Computed values

Calculations on BaTiP2S8 (P-3) ((0001) plane strained biaxially by +4.5%) with r²SCAN (remark: without LO-TO splitting) yield a highest-frequency Γ mode without LO–TO splitting of 606 cm^-1.

Calculations on RbLiGeF6 (P312) (+2.4% [0001]/[1-100] shear strain) with r²SCAN yield a lowest q = 0 optical phonon frequency ν_opt (minus sign if imaginary) of 61.51 cm^-1, a mean high-frequency relative permittivity of 1.866 and a long-wavelength index of refraction (isotropic average) of 1.366.

Calculations on K2Ba2BiSb (P-4m2) ((100) plane strained biaxially by -0.75%) with CHGNet 0.3.0+D3(BJ) (machine-learned potential) yield a strain energy per atom of 0.166 meV/atom and a half-trace of the in-plane stress tensor (compression negative) of -0.088 GPa.

With LDA, we obtain for YInSe3 (P3m1) a volume of 27 Å³ per atom.

Calculations on CaTl2Cl4 (C2/m) with PBEsol (remark: without LO-TO splitting) yield a highest-frequency Γ mode without LO–TO splitting of 236 cm^-1.

With HSE06, we obtain for Rb2LiMoF6 (Fm-3m) (remark: without LO-TO splitting) a highest-frequency Γ mode without LO–TO splitting of 520 cm^-1.

With GAM, we obtain for Pd5SnSe2 (I4/mmm) ((001) plane strained biaxially by +3%) a mean density of states in a window of roughly ±0.2 eV centred on E_F of 0.529 states/eV per atom.

Calculations on In3Al2P5 (I-4m2) with r²SCAN yield a formation energy of -0.5 eV atom⁻¹.

Calculations on Ta2V4N3 (C2/m) with PET-OMat-S (machine-learned potential) yield a formation energy of -0.9 eV atom⁻¹.

With TPSS, we obtain for Ti4AgAl3 (Pmmm) a formation energy of -0.3 eV atom⁻¹.

With BEEF-vdW, we obtain for Ag2HgSnS2Se2 (Fmm2) ((001) plane strained biaxially by +1.2%) a strain energy per atom of 0.816 meV/atom and a half-trace of the in-plane stress tensor (compression negative) of 0.403 GPa.

With MACE-MPA-0 (machine-learned potential), we obtain for V6ZnAu (Pm-3) (remark: without LO-TO splitting) a highest-frequency Γ mode without LO–TO splitting of 185 cm^-1.

Calculations on Zr3AlC2N2 (P3m1) (using the Nb3AlC2N2 cell parameters) with r²SCAN yield a mean density of states in a window of roughly ±0.2 eV centred on E_F of 0.429 states/eV per atom.

Calculations on BaAlAuGa2 (Imm2) with r²SCAN yield a formation energy of -0.6 eV atom⁻¹.

Calculations on P2S3 (Pnma) with PET-OMat-S+D3(BJ) (machine-learned potential) (remark: without LO-TO splitting) yield a highest-frequency Γ mode without LO–TO splitting of 521 cm^-1.

With r²SCAN, we obtain for AlSbO4 (P21/c) a computed smallest valence-to-conduction band gap at the same k-point of 2.698 eV.

With PBEsol0, we obtain for SrMg2SbBi (P3m1) a computed E_gap of 2.0 eV.

With HSE06, we obtain for TaNbMoNi (F-43m) (remark: doubtful: a missing or small moment may come from starting with too little spin, or none) a mean density of states in a window of roughly ±0.2 eV centred on E_F of 0.834 states/eV per atom and a mean Fermi velocity ⟨v_F⟩ of 3.802 10⁵ m/s.

With LDA, we obtain for TiSn2Se6 (C2/m) ((001) plane strained biaxially by -3%) a volume of 23 Å³ per atom.

Calculations on Ca3SeC3 (P-6m2) with PBEsol (remark: without LO-TO splitting) yield a highest-frequency Γ mode without LO–TO splitting of 1727 cm^-1.

With r²SCAN0, we obtain for Rb2TlInO4 (P2/m) ((010) plane strained biaxially by +1%) a computed E_gap of 3.4 eV.

Calculations on CsCl-type RhAl with LDA yield a formation energy of -1.1 eV atom⁻¹. When it is measured, the formation enthalpy is -212.7 kJ/mol (powder, direct synthesis calorimetry).

Calculations on Ge2N2O (Cmc21) ((001) plane strained biaxially by +0.8%) with PBEsol (remark: without LO-TO splitting) yield a highest-frequency Γ mode without LO–TO splitting of 877 cm^-1.

Calculations on KIBr2 (P63/mmc) with r²SCAN yield a mean high-frequency relative permittivity of 2.855, a long-wavelength index of refraction (isotropic average) of 1.690 and a double refraction (n_e − n_o) of 0.635.